Simulation summary

With Stillinger-Weber (force field), we obtain for ordered Zn0.5Hg0.5S0.5Se0.5 (space group Cc) a bulk modulus of 70 GPa.
Calculations on Nb2Rh2InSb (space group I-42d) with PET-OMAD-S (machine-learned potential) yield a bulk modulus of 154 GPa.
With GGA-PBEsol, we obtain for InGa2AsSb2 (space group Imm2) a bulk modulus of 53 GPa.
With PET-OMAD-S+D3(BJ) (machine-learned potential), we obtain for YAsS4 (space group P-1) a bulk modulus of 28 GPa.
Calculations on ordered Hf0.25Ti0.75MoN (space group I4mm) with MACE-MPA-0 (machine-learned potential) yield a bulk modulus of 233 GPa.
With EAM (force field), we obtain for W5Ta3Mo (space group Imm2) a bulk modulus of 258 GPa.
Calculations on TlHgInBr6 (space group P312) with GGA-PBEsol yield a bulk modulus of 18 GPa.
Calculations on cubic SrTiO3 (space group Pm-3m) with HSE06 yield a bulk modulus of 193 GPa. When SrTiO3 (Pm-3m) is measured, the bulk modulus is 168.6 GPa (pulse-echo ultrasonics at ambient conditions).
With MACE-MPA-0 (machine-learned potential), we obtain for HfZn3Ga3 (space group R-3m) a bulk modulus of 92 GPa.
Calculations on Co2PtNiCu4 (space group P3m1) with GGA-PBEsol yield a bulk modulus of 202 GPa.
Calculations on ordered GaP0.5As0.5 (space group P4/mmm) with r²SCAN yield a bulk modulus of 89 GPa.
With rVV10, we obtain for ordered Al0.5Ga0.5GeSe (space group P2/m) a bulk modulus of 36 GPa.
Calculations on SrY4Se5 (space group R-3m) with PET-OMAD-S (machine-learned potential) yield a bulk modulus of 73 GPa.
With GGA-PBEsol, we obtain for ScZrCoSi2 (space group C2/m) a bulk modulus of 151 GPa.
With PET-OMAD-S (machine-learned potential), we obtain for ScPd4Au (space group Cmmm) a bulk modulus of 162 GPa.
With GGA-PBEsol, we obtain for IrRhCo2 (space group I-4m2) a bulk modulus of 276 GPa.